DFT results

Compound & Space group & Case & Functional & Remark & Result & observed \\
\hline
ZrNbO$_{4}$ & P4/mmm & uniaxial [110] strain of +3.6% & PBEsol & - & theoretical band gap 0.00 eV & - \\
rock-salt ZnS & - & - & optB88-vdW & doubtful: it includes the strain energy of another functional's geometry & energy of formation -0.75 eV per atom & ZnS (phase not stated): formation enthalpy = -206 kJ/mol (298 K) \\
KLiH2Se2 & P-4m2 & - & MACE-MPA-0 (machine-learned potential) & - & energy of formation -0.56 eV per atom & - \\
AgCuRu & I4mm & - & PBEsol & - & density 10.93 g/cm³; mean distance to the nearest neighbour 2.614 Å; lattice constant a 2.622 Å; lattice constant c 12.05 Å; mean distance from the Ag site to its 8 nearest neighbours 2.677 Å & - \\
NbTa$_{2}$N$_{3}$ & Imm2 & uniaxial [010] strain of -2.25% & PET-MAD-S 1.6 (machine-learned potential) & - & energy relative to the unstrained cell 11.56 meV/atom; uniaxial stress, positive in tension -15.66 GPa & - \\
GaNaSe$_{2}$ & I4/mcm & - & LDA & doubtful: it includes the strain energy of another functional's geometry & energy of formation -0.86 eV per atom & - \\
cubic ZrO$_{2}$ & Fm-3m & - & PBEsol & - & energy of formation -3.68 eV per atom & ZrO2 (phase not stated): formation enthalpy = -1097.5 kJ/mol (298 K) \\
Nb4GeC3 & P-43m & - & LDA & - & volume 15.7 Å³ per atom & - \\
SnGeSi$_{2}$O$_{8}$ & P3 & - & GLLB-SC & - & hole mass (harmonic mean over directions) 3.010 m_e & - \\
rock-salt PbTe & - & - & MACE-MPA-0 (machine-learned potential) & - & bulk modulus 39 GPa & bulk modulus = 39.8 GPa \\
CrSi$_{2}$ & P6$_{4}$22 & - & AM05 & doubtful: it includes the strain energy of another functional's geometry & energy of formation -0.52 eV per atom & formation enthalpy = -83.7 kJ/mol (298 K, Knudsen effusion mass spectrometry) \\
RuTiBa$_{2}$O$_{6}$ & Fm-3m & - & r2SCAN & - & energy of formation -2.73 eV per atom & - \\
Pb$_{2}$AgCsBr$_{6}$ & P4/mmm & - & PBE & doubtful: it includes the strain energy of another functional's geometry & energy of formation -0.87 eV per atom & - \\
Ti$_{2}$ZrBa$_{3}$O$_{9}$ & Pmm2 & [100], [010] shear strain component = +3.38% & PET-MAD-S 1.6 (machine-learned potential) & - & energy relative to the unstrained cell 1.926 meV/atom; shear stress 3.491 GPa & - \\
bazirite (ZrBaSi$_{3}$O$_{9}$) & - & (0001) biaxial strain, ε = -1.5% & HSE06 & - & theoretical smallest direct gap 6.632 eV & - \\
TiZrO$_{4}$ & Pmn2$_{1}$ & (001) biaxial strain, ε = -1% & rigid-ion Morse (force field) & - & volume 11.5 Å³ per atom & - \\
Hf$_{2}$BaSrO$_{6}$ & Fm-3m & - & PBE & - & mean electron mass 0.48 electron masses & - \\
ZrHfSr$_{3}$O$_{7}$ & I4mm & - & PBEsol & - & volume 14.6 Å³ per atom & - \\
ZrN & P6$_{3}$/mmc & - & PBEsol & - & lowest optical phonon at the zone centre (negative if imaginary) 179.7 cm⁻¹ & - \\
SnNi$_{4}$Lu & F-43m & - & PBE & - & density of states within about 0.2 eV of the Fermi level 0.892 states/eV per atom & - \\
Sn$_{3}$SiC$_{4}$ & P-43m & (001) biaxial strain, ε = -0.75% & PBEsol & - & energy relative to the unstrained cell 1.361 meV/atom; mean in-plane stress, positive in tension -1.967 GPa & - \\
ScInZn$_{3}$O$_{6}$ & R3m & uniaxial [11-20] strain of +2% & PBEsol & - & mean electron mass 0.26 electron masses & - \\
CsK4 & C2/m & - & r2SCAN & - & lowest optical phonon at the zone centre (negative if imaginary) 19.86 cm⁻¹ & - \\
ScLa$_{3}$O$_{6}$ & R3 & - & HSE06 & - & theoretical smallest direct gap 5.886 eV & - \\